At the r²SCAN level, Ti3CO2 (102) (space group Fddd) shows a specific surface energy of 1.6 J/m².

Experimentally, SnBaO3 (Pm-3m) has a bulk modulus of 145.87 GPa (cubic, ceramic, 298 K, about 95% dense, derived from measured E and G). At the r²SCAN+rVV10 level, cubic SnBaO3 shows an incompressibility of 164 GPa.

According to r²SCAN, CrLaGe3 (space group P6_3/mmc) has an incompressibility of 78 GPa.

When W2Li2O7 (P-1) is measured, the volume is 12.26 Å³/atom (diffraction). According to r²SCAN+U, W2Li2O7 (space group P-1) has a mean atomic volume of 12 A^3/atom.